MS1 gives MgI2 (space group R-3m) a calculated lowest direct band-gap energy E_dir of 4.596 eV.
WC predicts that MgYScPd3 (space group I4/mmm) has a mean atomic volume of 18.1 Å³/atom.
SCAN+rVV10 predicts that Sn at the Nb position (Sn_Nb) in lithium niobite (LiNbO2) (1/8 substitution) (remark: doubtful: the moment doesn't fit the electron count, so bands are partly filled on this k-mesh) has a total spin moment per cell of 0.874 μ_B and a maximum local spin moment of 0.087 μ_B.
HSEsol predicts that neutral Sn on the Sc site (Sn_Sc) in Sc3Cu4Sn2 (space group P31m) (calculated in a cell of 27 atoms) has a density of states within about 0.4 eV of the Fermi energy of 0.394 states/eV per atom.
N12-SX gives a (0001) slab of Mg3YZn3 (space group P63/m) (thickness t = 9.1 Å) a calculated energy gap of 0.00 eV.
DFT-r2SCAN gives La at the Y position (La_Y) in Y2CuSe (space group R-3m) (1/14 substitution) a density of states within about 0.4 eV of the Fermi energy of 0.709 states/eV per atom.
mBEEF predicts that the neutral Ti vacancy (Vac_Ti) (site 3 of 4) in ZrTi4VN6 (space group P1) (relative to the pure elements, supercell of 36 atoms) (remark: doubtful: it includes the strain energy of another functional's geometry) has a defect formation enthalpy ΔHf of 2.56 eV.
r²SCAN+D3(BJ)-ATM predicts that the neutral Zr vacancy (V_Zr) (site 1 of 2) in Lu4Zr3O12 (space group P-1) (calculated in a cell of 38 atoms) has a total spin moment per cell of 4 μ_B and a maximum local spin moment of 0.784 μ_B.
DFT-HSE06 gives the neutral Zn vacancy (V_Zn) (site 1 of 2) in Rb2Zn3O4 (space group C2/c) (calculated in a cell of 36 atoms) a calculated width of the largest electronic gap close to EF of 2.706 eV, a calculated E_gap (HOMO-LUMO) of 0.266 eV, a total spin moment per cell of 2 μ_B and a maximum local spin moment of 0.414 μ_B.
DFT-HSE06 gives Zr at the Hf position (Zr_Hf) in Hf2Mn3Ga (space group R-3m) (1/8 substitution) a substitution energy E_sub of 0.03 eV.
DFT-HSE06 gives the (11-20) surface of V4AuCuC2 (space group P-6m2) (7.2 Å film) a calculated energy gap of 0.00 eV.
DFT-r2SCAN predicts that Ge2N2O (space group Cmc21) has a mean atomic volume of 13.9 Å³/atom. When Ge2N2O (Cmc21) is measured, the volume is 13.68 Å³/atom (diffraction).
DFT-PBEsol gives a (0 1 0) slab of Y2Fe2CSn2 (space group C2/m) (thickness t = 8.1 Å) a specific surface energy of 1.79 J m⁻².
DFT-PBEsol predicts that a (100)-oriented slab of PtZn3 (ca. 8 Å thick, outermost platinum exchanged for cobalt) has a nearest-neighbor distance averaged over all atoms of 2.534 Å, a thickness d from the bottommost to the topmost atom of 5.579 Å and a separation between a replacement atom and the closest atom in the rest of the thin film of 2.464 Å.
DFT-r2SCAN predicts that the neutral Ge vacancy (V_Ge) (next to 5 Ge, 2 Nb and 3 Ti) in Ti3NbGe5Si3 (space group P2) (relative to the pure elements, supercell of 36 atoms) has a defect formation enthalpy ΔHf of 1.48 eV.
DFT-PBEsol gives a (0001) slab of Pd3Se2 (space group R32) (thickness t = 13.0 Å) a work function φ of 5.29 eV.
DFT-r2SCAN gives Pt6Ir4AlCo (space group Amm2) (remark: not the ground state; doubtful: the cells may be in different spin or electronic states, so their differences needn't come from the stated change) a mixing enthalpy with respect to Cmmm Pt3Ir2Al and Cmmm Pt3Ir2Co of -1.568 meV per atom.
r²SCAN+D3(BJ)-ATM predicts that a free-standing 2D crystal of CaOCl (space group C2/m) (2 ML) has an orientationally averaged effective hole mass (harmonic average) of 1.752 m0.
DFT-r2SCAN predicts that Cl at the O position (Cl_O) (site 2 of 2) in NaFeO2 (space group Pc) (1/16 substitution) has a total spin moment per cell of 1 μ_B and a maximum local spin moment of 3.683 μ_B.
r²SCAN+rVV10 gives Fe at the Mo position (Fe_Mo) in layered hexagonal MgMoN2 (1/8 substitution) (remark: doubtful: the moment doesn't fit the electron count, so bands are partly filled on this k-mesh) a total spin moment per cell of 2.12 μ_B and a maximum local spin moment of 3.156 μ_B.
DFT-HSE06 predicts that a neutral Sn vacancy (site 3 of 3) in Sn3Ge12Si (space group P3m1) (48-atom cell, from the pure elements) (remark: doubtful: it includes the strain energy of another functional's geometry) has a defect formation enthalpy ΔHf of 2.35 eV.
DFT-PBEsol gives Cd at the Cu position (Cd_Cu) in CoCuAl (space group F-43m) (1/16 substitution) (remark: doubtful: the cells may be in different spin or electronic states, so their differences needn't come from the stated change) a substitution energy E_sub of 1.05 eV.
SOGGA predicts that Mn2Co5 (space group C2/m) has a density of states within about 0.4 eV of the Fermi energy of 1.328 states/eV per atom, a spin polarisation near the Fermi level of -31.20 % and a maximum local spin moment of 1.609 μ_B.
HISS predicts that La2Sn2O7 (space group Fd-3m) has a calculated width of the largest electronic gap close to EF of 5.330 eV and a calculated E_gap (HOMO-LUMO) of 5.330 eV. When it is measured, the band gap is 4.3 eV (pyrochlore).